{"formula": "Y3InS(110) slab", "sg": "Pnma", "xc": "r2SCAN+rVV10", "work function [eV]": 3.06}
{"formula": "CdIn2GeN4", "sg": "Pmn21", "xc": "r²SCAN", "net spin moment [μB/atom]": 0.00}
{"formula": "Ra9Hg2Se9", "sg": "I4/mmm", "xc": "r2SCAN+rVV10", "bulk elastic modulus [GPa]": 35}
{"formula": "CsSc3O5", "sg": "Cmcm", "xc": "r²SCAN", "surface energy weighted by Wulff facet area fractions [J m-2]": 0.47, "fraction of the Wulff shape covered by the predominant {hkl} family [%]": 62, "flatness of the Wulff polyhedron": 3.16, "elongation of the equilibrium crystal shape": 1.71, "equilibrium crystal shape (ECS) sphericity Ψ": 0.65, "formation energy at a particle size of 5 nm [eV atom⁻¹]": -3.329}
{"formula": "Ru2Ir3B3(10-10) slab", "sg": "P63/mmc", "case": "slab: large", "xc": "r²SCAN", "ΔE_O* (r2SCAN) [eV]": -0.57}
{"formula": "Mn2IrAu", "sg": "P4/mmm", "xc": "r²SCAN", "average volume per atom [Å^3/atom]": 15.0}
{"formula": "CuAl2VN4", "sg": "I-42m", "xc": "r²SCAN", "mass density [g/cc]": 4.37, "decomposition energy (negative if stable) [meV/atom]": 133, "cohesion energy [eV atom⁻¹]": 5.38}
{"formula": "RbAgHfTe3", "sg": "Cmcm", "xc": "r2SCAN+rVV10", "modulus of rigidity (G) [GPa]": 19, "Young's modulus of elasticity [GPa]": 48}
{"formula": "Cs4NiAs2", "sg": "R-3m", "xc": "r²SCAN", "modulus of rigidity (G) [GPa]": 5, "Young's modulus of elasticity [GPa]": 14}
{"formula": "AsSe2", "sg": "P21/c", "xc": "r2SCAN+rVV10", "net spin moment [μB/atom]": 0.00}
{"formula": "BiInO3", "sg": "R3c", "lab value": "BiInO3 (Pna21): volume = 13.99 Å³/atom (diffraction)", "xc": "r²SCAN", "average volume per atom [Å^3/atom]": 14.5}
{"formula": "Cs2Ir5O10", "sg": "P21/m", "case": "pH: 7", "xc": "a Pourbaix diagram (r2SCAN, with tabulated energies of ions and oxides)", "Pourbaix decomposition energy at pH 7 and 1.23 V [eV atom⁻¹]": 0.33, "dissolved plus gaseous atom fraction on an O- and H-free basis (pH = 7, E = 1.23 V) [%]": 29, "volume of O-bearing solid corrosion products normalized to the volume of material consumed (pH 7, 1.23 V)": 0.5}